First-principles data

tetragonal Al2ScLu5N (I4mm, No. 107) | r2SCAN+SOC | DOS within ~0.4 eV of E_F: 0.747 states/eV per atom | alloy formation enthalpy from the Fm-3m parent compounds Sc6Al2N and Lu6Al2N: 3.603 meV per atom
tetragonal ordered Ta0.25Nb0.75Ni (I4mm, No. 107) | MACE-MPA-0 (machine-learned potential) | Voigt–Reuss–Hill shear modulus: 52.12 GPa | aggregate Young's modulus Y (VRH): 140.2 GPa | highest Gamma-point phonon wavenumber of the calculated cell: 164.3 cm⁻¹ | alloy formation enthalpy from the P4/nmm parent compounds TaNi and NbNi: -5.816 meV per atom | Poisson's ratio from the Hill-averaged bulk and shear moduli: 0.345 | longitudinal sound speed in the polycrystalline material: 4.707 km/s
Sn3As2Se6 (P-3), neutral Se vacancy, 33-atom cell, from the pure elements | PET-OMat-S (machine-learned potential) | formation energy: 1.02 eV
tetragonal RhFe4Zr5 (P4/mmm, No. 123), (101) face, 12.4 Å thick | DFT-PBEsol | DOS within ~0.2 eV of E_F: 0.918 states/eV per atom | spin polarization near the Fermi level: 0.13 % | largest atomic spin magnetic moment: 2.292 Bohr magnetons
Cu2AuLa, (11-20) surface slab, thickness: approx. 9 Å, indexing: ordered cell | DFT-HSE06 | calculated E_gap: 0.00 eV
rhombohedral AgSb2Te4 (R-3m, No. 166), 2D sheet, 1 layer thick | TM (remark: doubtful: it includes the strain energy of another functional's geometry) | ΔH_f: -0.06 eV atom⁻¹
rhombohedral ZrSnCl6 (R-3, No. 148), Al-for-Sn substitution, 1 out of 4 | DFT (LDA) (remark: doubtful: it includes the strain energy of another functional's geometry) | substitution energy E_sub: -0.45 eV
monoclinic TiSTe (P2/m, No. 10), 2D sheet, layer count 2 | DFT (LDA) | DOS within ~0.2 eV of E_F: 0.311 states/eV per atom
tetragonal Al4Co5Ta (P4/mmm, No. 123), (110) face, 7.9 Å thick | DFT-r2SCAN | average nearest-neighbour interatomic distance: 2.442 Å | distance between the top and bottom atomic planes of the slab: 6.542 Å | closest atom–atom distance: 2.387 Å
tetragonal HfGeS (P4/nmm, No. 129), (100) face, 3.6 Å thick | DFT-PBEsol | DOS within ~0.2 eV of E_F: 0.532 states/eV per atom
cubic Fe4MnW (F-43m, No. 216), Mo-for-W substitution, 1 out of 4 | DFT-r2SCAN (remark: doubtful) | DOS within ~0.4 eV of E_F: 0.591 states/eV per atom | spin polarization near the Fermi level: -1.34 % | net magnetic moment of the simulation cell (spin only): 48.32 Bohr magnetons | largest atomic spin magnetic moment: 3.589 Bohr magnetons
rhombohedral BiFeO3 (R3c) | rSCAN | largest atomic spin magnetic moment: 3.949 Bohr magnetons; vs measured: ordered moment 4.11 μB (rhombohedrally distorted perovskite, single crystal, for Fe)
MgCdSe2 (R-3m), (11-20) surface, 3.9 Å film | DFT-r2SCAN | IP: 5.60 eV
clinopyroxene ScNaGe2O6, (001) face, 8.0 Å thick | DFT-HSE06 | IP: 6.82 eV
Zr2CoGa3 (P63/mmc), (10-10) surface, 9.0 Å film | DFT-HSE06 | work function: 3.69 eV
Ca6FeN5 (P63/mcm) | DFT-r2SCAN | unit-cell parameter a: 6.209 Å | lattice constant c: 12.18 Å; vs measured: a = 6.237, c = 12.332 Å
LuTaO4 (C2/m), S substituting for O (next to 1 Lu and 2 Ta), 1 in 24 | DFT-PBEsol | substitution energy E_sub: 4.03 eV
In2Ga2N3As (Cm), (010) surface, 6.8 Å film | DFT-HSE06 | calculated E_gap: 1.32 eV
orthorhombic InNi5 (Cmmm, No. 65), (100) face, 3.6 Å thick | DFT-r2SCAN | DOS within ~0.2 eV of E_F: 0.987 states/eV per atom | spin polarization near the Fermi level: -63.49 % | largest atomic spin magnetic moment: 0.793 Bohr magnetons
Ba8AuN2 (P-1), C substituting for N, 1 in 6 | AM05 (remark: doubtful: it includes the strain energy of another functional's geometry) | substitution energy E_sub: 3.55 eV
triclinic Ga6InSb7 (P1, No. 1), B-for-Ga substitution (site 1 of 3), 1 out of 12 | DFT-HSE06 (remark: doubtful: the cell isn't fully relaxed) | substitution energy E_sub: 1.80 eV
tetradymite-type Bi2Te2Se, Sc-for-Bi substitution, 1 out of 14 | DFT-HSE06 | calculated max. energy gap near E_F: 1.060 eV | calculated ε(lowest unoccupied) − ε(highest occupied): 1.060 eV; vs measured: undoped Bi2Te2Se (tetradymite, rhombohedral, R-3m): band gap 0.26 eV (powder, 300 K, diffuse reflectance FT-IR)
Bi2InSe4I (C2/m), neutral In-on-Bi antisite, 24-atom cell | r2SCAN-L | calculated max. energy gap near E_F: 1.032 eV | calculated ε(lowest unoccupied) − ε(highest occupied): 1.032 eV
cubic TaTl3S4 (I-43m, No. 217), Hg-for-Tl substitution, 1 out of 12 | DFT-r2SCAN | unit-cell parameter a: 7.715 Å | mean dopant–neighbour distance over the 4 closest atoms: 2.995 Å | ΔV_atom/V_atom: -1.262 %
monoclinic Ni2MnS6 (C2/m, No. 12), 2D sheet, 1 layer thick | DFT-r2SCAN (remark: doubtful: it includes the strain energy of another functional's geometry) | ΔH_f: -0.48 eV atom⁻¹
tetragonal Zn2Ni3W (P4/mmm, No. 123), (110) face, 3.8 Å thick | vdW-DF-cx | work function: 4.57 eV
cubic Ir6Zr2B (Fm-3m, No. 225), (111) face, 4.6 Å thick | MACE-MPA-0 (machine-learned potential) | surface energy γ: 2.21 J m-2
Ti2PBi (P63/mmc), C substituting for P, 1 in 8 | DFT-PBEsol | substitution energy E_sub: 1.36 eV
hexagonal Zr4C2TeSe (P-6m2, No. 187), (11-20) face, 5.2 Å thick | DFT (LDA) | DOS within ~0.2 eV of E_F: 0.544 states/eV per atom
tetragonal Pd2Cr5V (P-4m2, No. 115) | RPA@r2SCAN (remark: doubtful: it includes the strain energy of another functional's geometry) | ΔH_f: 0.11 eV atom⁻¹
tetragonal Nb4TiC4 (I4/m, No. 87), O-for-C substitution, 1 out of 16 | r2SCAN+D3(BJ)-ATM | DOS within ~0.4 eV of E_F: 0.413 states/eV per atom
orthorhombic MoW6Ta5 (Immm, No. 71) | DFT-HSE06 | calculated E_gap: 0.00 eV